molybdenum monophosphide [P-6m2, No. 187], +2% biaxial strain in the (11-20) plane / PBEsol / calculated bandgap: 0.0 eV; vs measured: unstrained MoP (P-6m2): band gap 0 eV (a metal, no gap)
Sr2Os4GeP3 [Amm2], at 6 GPa / PBEsol / mean atomic volume: 17 A^3/atom